We ran GGA-PBE on fluorite-type PtAl2 (Fm-3m) and found that its average volume per atom is 17.5 A^3/atom. In experiments on it, the volume is 17.20 Å³/atom (diffraction).